DFT results

According to HSE06@PBE, matlockite PbFCl (space group P4/nmm) has a computed direct gap E_g,dir of 4.508 eV. When it is measured, the band gap is 5.2 eV (single crystal, reflection spectroscopy).
According to HSE, rock-salt yttrium nitride (110) (space group Fm-3m) (6.9 Å slab) has a computed direct gap E_g,dir of 1.712 eV. In the lab, bulk YN (Fm-3m) shows a smallest direct gap of 1.45 eV (powder, optical absorption edge).
According to GGA-PBE, hafnium germanate (HfGeO4) (space group Cmmm) has a computed direct gap E_g,dir of 1.613 eV.
At the GGA-PBEsol level, the (110) facet of sodium carbide (NaC) (space group I41/acd) (4.7 Å slab) shows a computed direct gap E_g,dir of 3.833 eV.
According to HSE06@PBE, CdMgO2 (space group P4/mmm) has a computed direct gap E_g,dir of 3.413 eV.
According to HSE, As2Ga3P (010) (space group Imm2) (18.0 Å slab) has a computed direct gap E_g,dir of 1.822 eV.
According to GGA-PBEsol, α-lithium gallate has a computed direct gap E_g,dir of 4.219 eV. As measured, LiGaO2 (Pna21) has an optical gap of 5.6 eV (at an unstated temperature, on a sample made by ion exchange).
According to r²SCAN, a freestanding sheet of Ge2HSi (chlorine replacing the outermost hydrogen) has a computed direct gap E_g,dir of 1.037 eV.